DFT results

r²SCAN gives CrTi2Si6 (space group P2221) (no spin) a ΔHf of -0.39 eV atom⁻¹.
r²SCAN predicts that BiRa4AsO (space group I4mm) has a ΔHf of -1.57 eV atom⁻¹.
PBEsol gives RuV7 (space group P4/mmm) a ΔHf of -0.15 eV atom⁻¹.
r²SCAN gives Au3Lu3Sb4 (space group I-43d) a ΔHf of -0.79 eV atom⁻¹.
When Co2MnGe (Fm-3m) is measured, the formation enthalpy is -127 kJ/mol, or -0.328 eV per atom (give or take 0.031, at 298 K, by direct synthesis calorimetry). r²SCAN predicts that Co2MnGe (space group Fm-3m) has a ΔHf of -0.27 eV atom⁻¹.
r²SCAN predicts that WRe3C (space group P-6m2) has a ΔHf of 0.02 eV atom⁻¹.
Experiment gives LiCl (Fm-3m) a formation enthalpy of -97.7 kcal/mol (single crystal, 298 K). PBE gives rock-salt lithium chloride a ΔHf of -1.85 eV atom⁻¹.
r²SCAN gives Fe4MnSiB2 (space group I4/mcm) a ΔHf of -0.28 eV atom⁻¹.